First-principles data

Crystal; Symmetry; Functional; Average volume per atom [A^3/atom]; experimental value
ScTaB2; Pmn21; PET-OMAD-S (machine-learned potential); 12; -
ordered YTa0.5Nb0.5O4; C2; PBE; 13; -
CoCu2; P-3m1; PET-OMat-S (machine-learned potential); 11; -
Ge9SnSi2; Cm; r2SCAN; 23; -
YAlO3 (yttrium orthoaluminate); R-3c; PBE; 10; YAlO3 (P63/mmc): volume 12.34 Å³/atom (diffraction)
Ga2AlPAs2; C2; MACE-MPA-0 (machine-learned potential); 23; -
ordered Ga0.8Al0.2P; Imm2; SevenNet-l3i5 (machine-learned potential); 21; -
BaCeO3; Pnma; PET-OMat-S (machine-learned potential); 18; volume 17.02 Å³/atom (298 K, diffraction)
Zn2Al5; C2/m; PBEsol; 16; -
CoNiGeSi; Pmc21; PBEsol; 12; -
ordered Mg0.375Zn0.25Cd0.375S; Pm; LDA; 22; -
ordered TiNiSn0.25Ge0.25Si0.5; Pm; PBEsol; 14; -
GeSi5; P3m1; PBE; 21; -
ordered LuAl0.5Ga0.5O3; R3; PBE; 11; -
Ni2AuIn3; Cmmm; LDA; 18; -
zinc blende cadmium sulphide; F-43m; PBE; 26; volume 24.81 Å³/atom (diffraction)
LiTaO3; P4mm; SevenNet-0 (machine-learned potential); 13; LiTaO3 (R3c): volume 10.56 Å³/atom (diffraction)
Zr2CN; P4/mmm; PBE; 13; -
Hf2SnSiO8; P-1; PBE; 12; -
CoTiO3 (cobalt(II) titanate); R-3; PBE; 10; volume 10.31 Å³/atom (diffraction)
Ge3As4; P-43m; PBE+D3(BJ); 23; -
CdSnPSb; R3m; PET-OMat-S+D3(BJ) (machine-learned potential); 30; -
gallium antimonide-I; -; PBEsol; 29; -
Ge2SnSi5; R3m; PET-OMAD-S (machine-learned potential); 22; -